DFT results

## BiO<sub>2</sub> (space group P-1, #2), Pd<sub>Bi</sub> (6-fold site), 1 in 12
HSE06 hybrid DFT results
calculated largest energy gap near the Fermi level: 1.446 eV
calculated energy gap between occupied and unoccupied states: 0.251 eV
net μ<sub>spin</sub> per cell: 1 μB
largest atomic spin magnetic moment: 0.181 μB
observed: undoped BiO2 (C2/c): optical gap = 2.0 eV (at an unstated temperature)

## FrPbF<sub>3</sub> (space group R3c, #161), Ga<sub>Pb</sub>, 1 in 6
B1WC results
remark: doubtful: the run may have ended in a false, metastable or unconverged electronic or spin state
calculated largest energy gap near the Fermi level: 3.193 eV
calculated energy gap between occupied and unoccupied states: 0.000 eV
net μ<sub>spin</sub> per cell: 0.500 μB
largest atomic spin magnetic moment: 0.211 μB

## Cd4Sn5GeO16 (space group P-1), neutral O vacancy (site 7 of 8), 26-atom cell
RS-DDH results
remark: doubtful
calculated largest energy gap near the Fermi level: 1.409 eV

## Mg2Cd3Se5 (space group Cm), Sb substituting for Se (site 1 of 5), 1 in 15
HSE06 hybrid DFT results
remark: doubtful: a hybrid seldom loses a moment, so this one has probably kept a false state from its start
calculated largest energy gap near the Fermi level: 1.341 eV
calculated energy gap between occupied and unoccupied states: 0.000 eV
net μ<sub>spin</sub> per cell: 0.000 μB
largest atomic spin magnetic moment: 0.000 μB

## Sr2AuSb (space group Fm-3m), neutral Au vacancy, 32-atom cell
HSE06 hybrid DFT results
remark: doubtful
calculated largest energy gap near the Fermi level: 0.359 eV
net μ<sub>spin</sub> per cell: 1 μB

## Ca<sub>2</sub>NCl (space group P6<sub>3</sub>/mmc, #194), neutral Va<sub>N</sub>, 32-atom cell
DFT (PBEsol) results
calculated largest energy gap near the Fermi level: 0.971 eV
calculated energy gap between occupied and unoccupied states: 0.000 eV

## Rb2ZrBr6 (space group I4/m), Cs substituting for Rb, 1 in 8
GW (G0W0 from r²SCAN) results
calculated largest energy gap near the Fermi level: 5.057 eV
calculated energy gap between occupied and unoccupied states: 5.057 eV

## CaLaAgSe<sub>3</sub> (space group P2<sub>1</sub>/m, #11)
mBJ results
calculated largest energy gap near the Fermi level: 1.491 eV
calculated energy gap between occupied and unoccupied states: 1.491 eV